At the PBEsol level, SrSiCO (space group P3m1) shows a volume of 17 Å³/atom.

At the r2SCAN level, WGeSi (space group Amm2, no. 38) (+2% strain applied along the [010] axis) shows a volume of 14 Å³/atom.

According to PBEsol, tungsten molybdenum nitride (WMoN2) (space group P-3m1, no. 164) has a volume of 10 Å³/atom.

At the MACE-MPA-0 (machine-learned potential) level, gallium indium nitride (GaInN2) (space group P3m1, no. 156) shows a volume of 14 Å³/atom.

According to PET-MAD-S 1.6 (machine-learned potential), intermetallic Al2Cu (space group P-3m1, no. 164) (+1.5% strain applied along the [1-100] axis) has a volume of 14 Å³/atom. Experiment gives unstrained Al2Cu (I4/mcm) a volume of 14.96 Å³/atom (diffraction).

At the rev-vdW-DF2 level, MoSeTe (space group P-6m2, no. 187) ((0001)-plane biaxial strain: +2%) shows a volume of 23 Å³/atom.

At the MACE-MPA-0 (machine-learned potential) level, Mg2Zn2SeTe3 (space group Fmm2, no. 42) (-0.5% strain applied along the [100] axis) shows a volume of 30 Å³/atom.

At the optB88-vdW level, Ge3S4Se2 (space group P-3m1, no. 164) shows a volume of 22 Å³/atom.

At the LDA level, Ru (space group Fm-3m) shows a volume of 13 Å³/atom. Experiment gives Ru (P63/mmc) a volume of 13.57 Å³/atom (diffraction).

At the PBE level, Ga3Al3AsP5 (space group P1, no. 1) (at p = 0.5 GPa) shows a volume of 21 Å³/atom.

According to PBEsol, InAlS3 (space group C2/m) has a volume of 21 Å³/atom.

At the PBEsol level, intermetallic TaAl5 (space group R-3c, no. 167) shows a volume of 16 Å³/atom.

At the LDA level, In3NPAs (space group P3m1) shows a volume of 22 Å³/atom.

At the PBEsol level, lead cadmium sulfide (PbCdS2) (space group R-3m, no. 166) shows a volume of 23 Å³/atom.

At the PBEsol level, CoAg3 (space group Pmm2) shows a volume of 15 Å³/atom.

At the PBEsol level, scandium indium nitride (Sc3InN4) (space group C2/m, no. 12) ((001)-plane biaxial strain: -1%) shows a volume of 11 Å³/atom.

According to Stillinger-Weber (force field), Hg5Se2Te3 (space group R3m, no. 160) ((001)-plane biaxial strain: +3%) has a volume of 32 Å³/atom.

According to CHGNet 0.3.0 (machine-learned potential), LuNi2B2C (space group I4/mmm, no. 139) ((001)-plane biaxial strain: +1.5%) has a volume of 11 Å³/atom.

At the PET-OMat-S (machine-learned potential) level, Sn3SiO8 (space group C2/m, no. 12) shows a volume of 11 Å³/atom.

At the PBEsol level, Zn8S5Se3 (space group P3m1, no. 156) shows a volume of 20 Å³/atom.

According to PBEsol, cesium potassium hydride (CsKH2) (space group R-3m, no. 166) has a volume of 26 Å³/atom.

According to PET-OMAD-S (machine-learned potential), intermetallic WTi2 (space group I4/mmm, no. 139) ((001)-plane biaxial strain: +1.5%) has a volume of 16 Å³/atom.

According to LAK, Al2PAs (space group R3m) has a volume of 22 Å³/atom.

According to CHGNet 0.3.0 (machine-learned potential), HgZn2SeTe2 (space group P3m1, no. 156) (at p = 2 GPa) (remark: doubtful: it relaxed to a cell whose proportions differ from the given one's by over 8%) has a volume of 28 Å³/atom.